{"compound": "Pd4Ag", "space_group": "R-3m, no. 166", "method": "PBEsol", "volume per atom [Å3/atom]": 14.9}
{"compound": "Co5CuAl4", "space_group": "P4/mmm", "method": "r2SCAN+rVV10", "volume per atom [Å3/atom]": 11.2}
{"compound": "Ti2Mn2Pt2AlGe", "space_group": "P-4m2, no. 115", "method": "PBEsol", "volume per atom [Å3/atom]": 13.5}
{"compound": "FeN", "space_group": "I4/mmm, no. 139", "method": "LDA+U", "volume per atom [Å3/atom]": 9.2, "measured": "FeN (F-43m): volume = 9.99 Å³/atom (diffraction)"}
{"compound": "TiGe2", "space_group": "I4/mmm, no. 139", "method": "OFR2", "volume per atom [Å3/atom]": 15.9, "measured": "TiGe2 (Fddd): volume = 15.97 Å³/atom (diffraction)"}
{"compound": "Bi2TeI", "space_group": "R-3m", "method": "SevenNet-l3i5+D3(BJ) (machine-learned potential)", "volume per atom [Å3/atom]": 36.7}
{"compound": "FeGe2", "space_group": "P4/mmm, no. 123", "system": "magnetic moments reversed on every other (100) plane", "method": "PBEsol", "volume per atom [Å3/atom]": 14.1}
{"compound": "Ru5CoNi2", "space_group": "I4/mmm, no. 139", "method": "PET-OMat-S (machine-learned potential)", "volume per atom [Å3/atom]": 12.8}
{"compound": "Mn2P", "space_group": "P63/mmc, no. 194", "method": "TM", "volume per atom [Å3/atom]": 11.0, "measured": "Mn2P (P-62m): volume = 12.26 Å³/atom (diffraction)"}
{"compound": "In2B2As3Sb", "space_group": "Fmm2, no. 42", "method": "PBEsol", "volume per atom [Å3/atom]": 21.3}
{"compound": "Sr2Si3", "space_group": "Cmcm", "system": "+2.4% biaxial strain in the (001) plane", "method": "PBEsol", "volume per atom [Å3/atom]": 24.8}
{"compound": "Ag4SiGeS6", "space_group": "Cm", "system": "at 8 GPa", "method": "PET-OMAD-S (machine-learned potential)", "volume per atom [Å3/atom]": 18.2}